DFT results

compound	space group	system	method	remark	result	measured
Zr$_3$SiSe	Cmcm	+0.8% equibiaxial strain in (001)	HISS	-	calculated band-gap energy 0.00 eV	-
VPdS$_2$	P-6m2	-	HSE06	-	calculated band-gap energy 0.00 eV	-
Be$_5$Se$_2$Te$_3$	I-4m2	-	DD-PBE0+SOC	-	calculated band-gap energy 2.53 eV	-
Sc$_2$Te$_2$Se	Cc	+1.5% shear deformation between [010] and [001]	PET-OMat-S (machine-learned potential)	without LO-TO splitting	maximum zone-center phonon frequency (no LO-TO splitting) 264 cm⁻¹	-
AuH4WNS4	I-4	-	MACE-MPA-0+D3(BJ) (machine-learned potential)	without LO-TO splitting	maximum zone-center phonon frequency (no LO-TO splitting) 3222 cm⁻¹	-
Ta$_2$Os	P-3m1	-	PBEsol	-	c$_{33}$ 429.7 GPa; c$_{44}$ 140.5 GPa; Hill-averaged Poisson ratio 0.301; polycrystalline longitudinal elastic wave velocity v$_l$ 4.883 km s⁻¹; transverse elastic wave velocity in the polycrystal 2.608 km s⁻¹; Debye temperature from elastic constants 342.9 K	-
CoSi	Pnma	+1.2% equibiaxial strain in (001)	MACE-MPA-0 (machine-learned potential)	without LO-TO splitting	maximum zone-center phonon frequency (no LO-TO splitting) 368 cm⁻¹	unstrained CoSi (B20 cubic, P213): highest zone-centre phonon 423.4 cm⁻¹ (single crystal, 40 K, inelastic neutron scattering)
Mo$_3$N	P6$_3$22	-	PBEsol	-	minimum optical phonon frequency ω$_{min}$ at the Γ point (imaginary modes negative) 127.5 cm⁻¹	-
MgO$_2$	Cmcm	-	OFR2	-	average volume per atom 10.0 Å³/atom	-
wurtzite BP	-	-	PBEsol	-	minimum optical phonon frequency ω$_{min}$ at the Γ point (imaginary modes negative) 209.6 cm⁻¹; orientation-averaged phonon thermal conductivity at 300 K 430.7 W/(m·K); lattice thermal conductivity κ$_⊥$ (normal to c) at 300 K 459.2 W/(m·K); c-axis κ$_{lat}$ at 300 K 373.8 W/(m·K); lattice thermal conductivity (κ$_{xx}$ + κ$_{yy}$ + κ$_{zz}$)/3 at 300 K with one isotope per element 470.0 W/(m·K)	BP (F-43m): thermal conductivity 490 W/(m K); BP (zincblende, F-43m): thermal conductivity 4.6 W/(cm K)
AgCu$_4$Sn	F-43m	-	MACE-MPA-0 (machine-learned potential)	-	Hill shear modulus 31.46 GPa; E$_{Hill}$ 84.51 GPa; c$_{11}$ 122.0 GPa; c$_{12}$ 73.85 GPa; c$_{44}$ 37.65 GPa; Hill-averaged Poisson ratio 0.343	-
Na$_2$LaSbTe$_4$	P2/m	-	r²SCAN	-	unit cell dimension a 7.885 angstrom; lattice constant b 4.533 angstrom; lattice constant c 7.932 angstrom; crystallographic density D$_x$ 5.069 g/cm3; average nearest-neighbor distance 3.167 angstrom; conventional unit cell angle β 109.2 deg	-
BiSbSe2Te	P21/m	at 2 GPa	r2SCAN+D3(BJ)	-	minimum optical phonon frequency ω$_{min}$ at the Γ point (imaginary modes negative) 40.59 cm⁻¹	-
RbKO$_2$	C2/c	+2.25% uniaxial strain parallel to [001]	LDA	without LO-TO splitting	maximum zone-center phonon frequency (no LO-TO splitting) 864 cm⁻¹	-
MoGeO$_2$	R-3m	[11-20] axis strained by -3%, remaining dimensions unchanged	r²SCAN	-	average Fermi velocity 6.663 10⁵ m/s; applied uniaxial stress (σ > 0 for tension) -8.932 GPa	-
Cs2KInBr4	P2/m	-	r²SCAN	-	direction-averaged optical dielectric constant 2.956; directionally averaged long-wavelength refractive index 1.719	-
AgSn$_2$	Fm-3m	+1.6% (111) biaxial strain, out-of-plane dimension fixed	vdW-DF	-	minimum optical phonon frequency ω$_{min}$ at the Γ point (imaginary modes negative) 64.87 cm⁻¹	-
Zr$_2$Nb$_2$CN	P3m1	-	PBEsol	-	formation energy from the elements -0.85 eV per atom	-
fergusonite LaNbO4	C2/c	+1% biaxial strain in the (010) plane	PBEsol	-	static dielectric constant 24.7	unstrained LaNbO4 (C2/c): static permittivity 19.3 (ceramic, microwave frequency)
Cd$_2$PbZnSe$_4$	I-42m	-	r²SCAN	-	average volume per atom 29.4 Å³/atom	-
AlB2PAs2	Imm2	-	r2SCAN50	-	calculated minimum direct band gap 4.367 eV	-
LuAt3	Cmcm	on the lattice of LaAt3	HSE06+D3(BJ)	-	calculated band-gap energy 2.12 eV	-
HfAg$_5$	P4/mmm	+1% equibiaxial strain in (001)	HSEsol	-	calculated band-gap energy 0.00 eV	-
CaMg2Au2	I4/mmm	-	r2SCAN+rVV10	-	density of states N(E) averaged over approximately E$_F$ ± 0.2 eV 0.418 states/eV per atom	-